Computed values

## VPtS4 in P2/m
PBE+D3(BJ) results
magnetic moment: 0.18 μB per atom

## HfMoSe4 in P4/mmm
GGA-PBE results
density: 7.372 g/cm³
mean distance to the nearest neighbour: 2.767 Å
lattice constant a: 4.544 Å
lattice constant c: 6.441 Å
mean distance from the Mo site to its 8 nearest neighbours: 2.758 Å

## GaVCGe in P3m1, at 3 GPa
GGA-PBEsol results
volume: 14.8 Å³ per atom

## Li3SnC2 in Imm2
GGA-PBE results
lattice constant a: 4.195 Å
lattice constant b: 5.687 Å
lattice constant c: 17.34 Å
density: 2.626 g/cm³
mean distance to the nearest neighbour: 1.932 Å

## GaN, -0.5% biaxial strain in the (0001) plane
r²SCAN results
volume: 11.6 Å³ per atom
measured: unstrained GaN (P63mc): volume = 11.52 Å³/atom (diffraction)

## Ge2C3 in R-3m
GGA-PBE results
remark: doubtful: the gap is so narrow that the bands may be inverted
electron effective mass: 0.16 electron masses

## Ge2BiSb3Te8 in R3m, +0.75% biaxial strain in the (0001) plane
optB88-vdW results
energy relative to the unstrained cell: 0.749 meV/atom
mean in-plane stress, positive in tension: 0.478 GPa

## La3Pb in Pm-3m
GGA-PBEsol results
volume: 31.7 Å³ per atom

## NaAu4Sb2 in R-3m
r²SCAN results
density: 10.96 g/cm³
mean distance to the nearest neighbour: 2.825 Å
lattice constant a: 4.636 Å
lattice constant c: 25.76 Å
mean distance from the Au site to its first shell of neighbours: 3.078 Å

## InGaO3 in Pnma
GGA-PBEsol results
formation energy: -1.77 eV per atom

## SnZnSSe, sheet
HSE06 results
remark: doubtful
electron affinity: 4.50 eV

## Sr2TiZrO6 in P4/mmm, at 2 GPa
PET-MAD-S 1.6 (machine-learned potential) results
volume: 12.9 Å³ per atom

## WSeTe, sheet, -2% biaxial strain in its plane
Stillinger-Weber (force field) results
energy relative to the unstrained cell: 11.07 meV/atom
mean in-plane stress, positive in tension: -2.733 N/m

## Fe3PdNi2 in C2/m, -2% biaxial strain in the (001) plane
WC results
magnetic moment: 1.59 μB per atom

## Cd2TiSiO6 in Fm-3m
r²SCAN results
electron effective mass: 0.25 electron masses

## brucite-type H2CdO2, -2.4% biaxial strain in the (0001) plane
PBE+D3(BJ) results
volume: 9.7 Å³ per atom
measured: unstrained H2CdO2 (Cm): volume = 9.85 Å³/atom (diffraction)